Computed values

r2SCAN+rVV10 predicts that BiInS3 (No. 62) has a calculated least direct gap of 1.94 eV. Experimentally, BiInS3 (Pnma) has a band gap of 1.3 eV (film, 500 nm, optical absorption).
r2SCAN predicts that Gd2B4C (No. 71) has a shear modulus of 126.3 GPa and a Young's modulus of 300 GPa.
DD-RSH-CAM predicts that Ca2BeN2 (No. 139) has a calculated band gap of 2.5 eV.
r2SCAN+rVV10 predicts that thallium manganese trichloride (TlMnCl3) (No. 62) has a largest atomic moment of 4.37 μB, a magnetisation of 0.00 T and a lead of parallel spins over the best other order of -71 meV per magnetic atom. When TlMnCl3 (phase not stated) is measured, the ordered moment is 4.7 μB (for Mn, 77 K).
HSE06 gives Ra3Dy4O9 (R32) (remark: 4f levels left out) a calculated band gap of 4.3 eV.
r2SCAN predicts that Rh3Zn (No. 221) has a density of 11.39 g/cm³, an energy above competing phases of 87 meV/atom, a cohesive energy of 4.58 eV/atom and a states at Fermi level of 1.10 per eV per atom.
r2SCAN predicts that Na6O(O2)2 (No. 160) has a volume of 13 Å³ per atom.
r2SCAN+rVV10 predicts that GeReF8 (P4/mbm) has a net moment of 0.0 μB per atom.
r2SCAN+U predicts that Li2Fe2(SO4)2F3 (R3) (remark: the magnetic order is undecided) has a net moment of 0.1 μB per atom.
r2SCAN predicts that Hf2Zr3N (No. 166) has a net moment of 0.0 μB per atom.
r2SCAN predicts that LaPt2Ge2 (No. 139) has a volume of 20 Å³ per atom.
PBE predicts that Fe2NiPd (No. 123) has a density of 9.11 g/cm³, an energy above competing phases of 29 meV/atom, a cohesive energy of 4.61 eV/atom and a states at Fermi level of 0.63 per eV per atom.
r2SCAN+rVV10 gives boron fluoride oxide (BOF) (No. 29) (non-spin-polarized) a density of 2.80 g/cm³ and a cohesive energy of 6.14 eV/atom.
r2SCAN predicts that Li4IrO5 (No. 87) has a density of 5.78 g/cm³, an energy above competing phases of 53 meV/atom and a cohesive energy of 4.40 eV/atom.
r2SCAN gives Tl5Cd2F13 (No. 139) an energy of formation of -2.1 eV per atom.
PBEsol+U+V gives He2FeSiF6 (No. 139) a d share of the valence-band top by PBEsol+U+V of 67 %, a mean U by linear response of 7.83 eV and a mean V to the ligands by linear response of 1.82 eV.
r2SCAN gives Li2ThTc2O7 (I4/mmm) a largest atomic moment of 1.42 μB, a magnetisation of 0.00 T and a lead of parallel spins over the best other order of -90 meV per magnetic atom.
r2SCAN gives VWN2 (No. 57) a largest atomic moment of 1.91 μB and a magnetisation of 0.00 T.
PBE gives Ba2PdTe2 (No. 72) a calculated least direct gap of 0.82 eV.
PBE gives B3P3N8 (No. 174) a density of 3.33 g/cm³, an energy above competing phases of 173 meV/atom and a cohesive energy of 5.61 eV/atom.
r2SCAN+rVV10 predicts that Ta3I6Br (No. 87) has an energy of formation of -0.6 eV per atom.
HSE06 predicts that Sr2BN2Br (No. 166) has a calculated least direct gap of 4.03 eV.
r2SCAN+U gives MnP2O7 (No. 5) a calculated band gap of 2.2 eV.
PBE predicts that calcium bromide chloride (CaBrCl) (No. 216) has a density of 2.47 g/cm³, an energy above competing phases of 7 meV/atom and a cohesive energy of 3.82 eV/atom.
PBE gives CaCu5-type lanthanum pentanickel a volume of 14 Å³ per atom. When it is measured, the volume is 14.46 Å³/atom (diffraction).
PBE predicts that Sc2Ni2SnTe (No. 5) has a calculated band gap of 0.0 eV.
r2SCAN predicts that LuZrNi2 (Amm2) has a shear modulus of 34 GPa and a Young's modulus of 94 GPa.
r2SCAN predicts that LuBiB2O6 (No. 14) has an energy of formation of -2.5 eV per atom.
r2SCAN predicts that HgIrF6 (No. 148) has an energy of formation of -1.6 eV per atom.
r2SCAN gives Mn4FeNi5 (P4/m) a density of 7.69 g/cm³, an energy above competing phases of 40 meV/atom, a cohesive energy of 4.30 eV/atom and a states at Fermi level of 0.61 per eV per atom.
r2SCAN+rVV10 predicts that VClF3 (Aea2) has a largest atomic moment of 0.78 μB, a magnetisation of 0.00 T and a lead of parallel spins over the best other order of -10 meV per magnetic atom.
r2SCAN predicts that Cs2TlBiF6 (No. 225) has a density of 5.62 g/cm³ and a cohesive energy of 3.70 eV/atom.